We ran r2SCAN meta-GGA on orthorhombic PaNbO5 (Pbcm, no. 57) and found that its average volume per atom is 14.4 Å³ per atom.
We ran AMSET without the carriers' screening of phonons (r2SCAN's bands fitted to HSE06's, with spin-orbit coupling) on monoclinic MgZn3Sb4 (P21, no. 4) (temperature: 900, bands: hse06, carriers: holes, doping: 19) and found that its AMSET hole drift mobility at T = 900 K is 91 cm2/V·s, its AMSET hole mobility along the second-best axis at 900 K is 82 cm2/V·s, its intrinsic hole–polar-phonon scattering rate at 900 K is 50.0 per ps, its AMSET carrier mobility at a p-type doping level of 10¹⁹ cm⁻³ and T = 900 K is 82 cm2/V·s, its σ (p = 10¹⁹ cm⁻³, 900 K, AMSET) is 133 S/cm and its AMSET-predicted Seebeck coefficient α at nh = 10¹⁹ cm⁻³ and T = 900 K is 344 uV/K.
We ran G0W0 from r2SCAN, with spin-orbit coupling where it matters, averaged at 300 K, over all directions on c-zirconium(IV) nitride (start: r²SCAN, carriers: electrons) and found that its ⟨me*⟩ (G₀W₀) is 0.43 m0.
When rhombohedral CaHf3C2N2 (R-3m, no. 166) is calculated with r2SCAN meta-GGA, the average volume per atom is 12.8 Å³ per atom.
When rhombohedral Na2Li2BaBi2 (R-3m, no. 166) is calculated with HSE06+D3, the average volume per atom is 27.1 Å³ per atom.
When monoclinic Sn4O7 (P2/m, no. 10) is calculated with r2SCAN meta-GGA, the calculated energy band gap is 0.56 eV.
We ran r2SCAN+rVV10 on HfSn2SeS3 (Pnma) and found that its magnetization M is 0.00 μB per atom.
When hexagonal GaAlGeSiAs2 (P63mc, no. 186) is calculated with HSE06 hybrid DFT, the HSE06 conduction-band complexity factor is 21.7, the HSE06 conduction-band effective mass in the light-mass direction is 0.26 m0, the HSE06 electron effective mass along the heaviest direction is 0.89 m0, the assured Fermi surface complexity factor for electrons from HSE06 is 21.7, the assured HSE06 electron DOS effective mass is 2.65 m0 and the limited electron m*_DOS (HSE06) is 2.65 m0.
We ran Boltzmann equation in r2SCAN on rhombohedral MgSc6SiO12 (R-3, no. 148) (temperature: 300) and found that its κl,avg at T = 300 K (r²SCAN) is 16.8 W m⁻¹ K⁻¹, its κ_lat along the lowest-conductivity axis (T = 300 K, BTE, r²SCAN) is 16.75 W m⁻¹ K⁻¹, its lattice thermal conductivity anisotropy ratio κ_max/κ_min at 300 K (BTE, r2SCAN) is 1.01, its mean ratio of phonon line width to phonon frequency at 300 K (DFT-BTE, r2SCAN) is 1.05 % and its off-diagonal share of the lattice thermal conductivity at 300 K from r2SCAN Boltzmann transport is 4.24 %.
When MnTi2O4 (Fd-3m) is calculated with r2SCAN meta-GGA, the difference in reflectivity between polarization directions at a wavelength of 555 nm is 0 points.
We ran B3LYP on monoclinic KAlTi7O16 (Pm, no. 6) and found that its formation energy per atom is -3.27 eV per atom.
When trigonal ZnAlNOF6 (P3, no. 143) is calculated with r2SCAN+D3, the average volume per atom is 13.0 Å³ per atom.
We ran r2SCAN meta-GGA on orthorhombic Sn2OIF (Ccc2, no. 37) and found that its calculated minimum direct energy gap is 1.78 eV.
We ran r2SCAN meta-GGA on L12 Mn3Sb (Pm-3m) and found that its average volume per atom is 16.3 Å³ per atom.
When the (10-1) facet of monoclinic lead orthosilicate (P21/c, no. 14) is calculated with r2SCAN meta-GGA, the surface energy γ is 0.27 J/m².
When 2H ε-gallium selenide is calculated with HSE06 hybrid DFT, the calculated minimum direct energy gap is 1.75 eV and the bandgap calculated with spin–orbit coupling (SOC) is 1.72 eV. When it is measured, the smallest direct gap is 2.02 eV (2H epsilon layered hexagonal, 300 K, optical absorption) and the band gap is 2.0 eV (300 K).
When orthorhombic NdAsSe (Pnma, no. 62) is calculated with r2SCAN, of the electrons alone, at long wavelengths, the Δn is 0.485 and the index of refraction (n) is 3.688.
When CuFe4AlS8 (P-4) is calculated with r2SCAN meta-GGA, the compression modulus is 44 GPa.
We ran G0W0 from r2SCAN on tetragonal Zr5Zn4 (I4/mmm, no. 139) (start: r²SCAN) and found that its G_0W_0(r²SCAN) QP spectral weight Z at the Fermi energy is 0.69, its Fermi-level band narrowing in r2SCAN-based single-shot GW is 3 % and its r2SCAN+G0W0 occupied QP bandwidth is 8.00 eV.
When calcium metagermanate perovskite (Pnma, no. 62) is calculated with HSE06 hybrid DFT, the average volume per atom is 10.3 Å³ per atom. Experiment gives it a volume of 10.32 Å³/atom (diffraction).
We ran r2SCAN, from the optical spectrum on cubic Ga4ON3 (P-43m, no. 215) and found that its ħω_p (Drude) is 4.16 eV.
When rhombohedral Sc3MgB4N2 (R-3m, no. 166) is calculated with r2SCAN meta-GGA, the magnetization M is 0.00 μB per atom.
We ran r2SCAN meta-GGA on rhombohedral Cs7B12H12 (R-3m, no. 166) and found that its calculated density is 2.24 g/cm³, its energy above the lowest-energy combination of other phases is 20 meV atom⁻¹, its atomisation energy per atom is 3.79 eV per atom and its density of states at the Fermi level is 0.17 per eV per atom.
When cubic PtCu7 (Fm-3m, no. 225) (spin-orbit: if heavy) is calculated with the Boltzmann equation for a metal (on r2SCAN's electron-phonon coupling, with PBEsol's spin-orbit correction), the phonon-limited electrical resistivity at 300 K (r2SCAN, including any spin-orbit correction) is 3.59 μΩ-cm, the phonon-limited resistivity at 300 K along the most conductive direction (r2SCAN, with any spin-orbit correction) is 3.59 μΩ-cm, the r2SCAN electrical resistivity anisotropy ratio (max/min, including any SOC correction) is 1.00, the electron mean free path λ at 300 K (r2SCAN, with any SOC correction) is 34.9 nm, the Drude relaxation time at 300 K is 40.0 fs and the ρ(300 K) for 8 nm × 8 nm wire (r2SCAN, SOC-corrected where applicable) is 18.4 μΩ-cm.